formula, symmetry, case, measured, theory, remark, top optical phonon [cm⁻¹]
AlBGa₂Sb₄, #156, "+2% biaxial strain in the (0001) plane, other dimensions held", -, r²SCAN, without LO-TO splitting, 515
Al₃Ni₅, #65, -1% biaxial strain in the (100) plane, -, HSE06, without LO-TO splitting, 408
PbO2, Pnma, -, PbO2 (P42/mnm): highest zone-centre phonon 653 cm⁻¹ (Raman), SevenNet-0 (machine-learned potential), without LO-TO splitting, 514
MnIn2, P4/mmm, -, -, PET-OMat-S (machine-learned potential), without LO-TO splitting, 242
SnSiC3, R-3m, on the lattice of GeSiC3, -, r²SCAN+rVV10, without LO-TO splitting, 1312
BaO₃Sb, #148, -0.75% biaxial strain in the (11-20) plane, "unstrained BaO3Sb (breathing-distorted cubic perovskite, Fm-3m): highest zone-centre phonon 672 cm⁻¹ (powder, Raman scattering)", HSE06, without LO-TO splitting, 652
CrN, P63mc, -, "CrN (Fm-3m): highest zone-centre phonon 403 cm⁻¹ (film, 300 K, far-infrared ellipsometry)", PBEsol, without LO-TO splitting, 716
Cr₃V₂, #139, -, -, PBEsol, without LO-TO splitting, 338
AgLaO₃, #40, on the lattice of LaCuO3, -, HSE06, without LO-TO splitting, 696
BaMgSe₄Zr, #125, +0.8% biaxial strain in the (001) plane, -, HSE06, without LO-TO splitting, 338
As₂BiGa₄P, #82, -0.8% biaxial strain in the (110) plane, -, GFN1-xTB (tight binding), without LO-TO splitting, 263
orthorhombic S₂Si, -, "+3% uniaxial strain along [100], other dimensions held", "unstrained S2Si (bulk chain structure of edge-sharing tetrahedra, Ibam): highest zone-centre phonon 630 cm⁻¹ (Raman)", HSE06+D3, without LO-TO splitting, 637